Computed values

Na2Sb4O7 (C2/c) / HSE06 / calculated Eg^dir 4.25 eV / bandgap calculated with spin–orbit coupling (SOC) 4.03 eV / calculated minimum vertical band gap in the presence of SOC 4.24 eV
CsUPuO6 (Imma) / r2SCAN / calculated Eg^dir 1.19 eV / bandgap calculated with spin–orbit coupling (SOC) 1.00 eV
Bi2CuAlS5 (Cmc21) / HSE06 / calculated Eg^dir 1.71 eV / bandgap calculated with spin–orbit coupling (SOC) 1.15 eV / calculated minimum vertical band gap in the presence of SOC 1.23 eV
Ag2Ti4O9 (C2/m) / GW (G0W0@r²SCAN) / calculated Eg^dir 3.49 eV / Z_VBM 0.74 / renormalisation factor Z at the conduction-band minimum 0.73 / bandgap calculated with spin–orbit coupling (SOC) 3.45 eV / calculated minimum vertical band gap in the presence of SOC 3.47 eV
K11LiMn4O16 (I-42m) / HSE06 / calculated Eg^dir 3.82 eV
CaAg(SO4)2 (P-1) / HSE06 / calculated Eg^dir 2.21 eV
TlNpO3 (P4/mbm) / HSE06 / calculated Eg^dir 2.70 eV
Rb5H3Cl2 (C2/m) / HSE06 / calculated Eg^dir 4.42 eV / bandgap calculated with spin–orbit coupling (SOC) 4.16 eV
V(SH)S (P21/m) / HSE06 / calculated Eg^dir 1.68 eV
SrCuScSe2S (Cmcm) / HSE06 / calculated Eg^dir 1.99 eV / bandgap calculated with spin–orbit coupling (SOC) 1.59 eV
FrPb2Cl5 (I4/mcm) / HSE06 / calculated Eg^dir 4.95 eV / bandgap calculated with spin–orbit coupling (SOC) 4.07 eV / calculated minimum vertical band gap in the presence of SOC 4.28 eV
Li4ZrTiO6 (C2) / HSE06 / calculated Eg^dir 5.12 eV / bandgap calculated with spin–orbit coupling (SOC) 5.05 eV
RbCu(BF4)2 (R-3) / HSE06 / calculated Eg^dir 4.35 eV / bandgap calculated with spin–orbit coupling (SOC) 4.29 eV
Cd4Al6O12Se (I-43m) / HSE06 / calculated Eg^dir 4.11 eV / bandgap calculated with spin–orbit coupling (SOC) 4.04 eV
BiCuP2Se6 (R-3) / HSE06 / calculated Eg^dir 2.01 eV / bandgap calculated with spin–orbit coupling (SOC) 1.44 eV / calculated minimum vertical band gap in the presence of SOC 1.63 eV; vs measured: BiCuP2Se6 (P-31c): band gap 1.2 eV (powder, 295 K, diffuse reflectance)
CsTlIn2Br8 (I-4) / HSE06 / calculated Eg^dir 4.17 eV / bandgap calculated with spin–orbit coupling (SOC) 3.90 eV / calculated minimum vertical band gap in the presence of SOC 3.98 eV
Ba4SnSb4 (P42/nmc) / HSE06 / calculated Eg^dir 0.39 eV / bandgap calculated with spin–orbit coupling (SOC) 0.20 eV / calculated minimum vertical band gap in the presence of SOC 0.20 eV
Fe2O(PO4) (Pnma) / r²SCAN+U / calculated Eg^dir 1.42 eV
C12H16ClN3O2S (P-1) / r²SCAN+rVV10 / calculated Eg^dir 3.51 eV
Li7N2I (R3m) / HSE06 / calculated Eg^dir 2.93 eV / bandgap calculated with spin–orbit coupling (SOC) 2.87 eV / calculated minimum vertical band gap in the presence of SOC 2.91 eV
Na3ZnIn3Cl8 (R-3m) / HSE06 / calculated Eg^dir 3.45 eV / bandgap calculated with spin–orbit coupling (SOC) 3.04 eV
C16H20O2S (P-1) / HSE06 / calculated Eg^dir 4.85 eV / bandgap calculated with spin–orbit coupling (SOC) 4.82 eV
RbKTeO3 (P321) / HSE06 / calculated Eg^dir 4.93 eV / bandgap calculated with spin–orbit coupling (SOC) 4.73 eV / calculated minimum vertical band gap in the presence of SOC 4.92 eV
C3H9ClN4O7 (P-1) / HSE06 / calculated Eg^dir 3.89 eV / bandgap calculated with spin–orbit coupling (SOC) 3.85 eV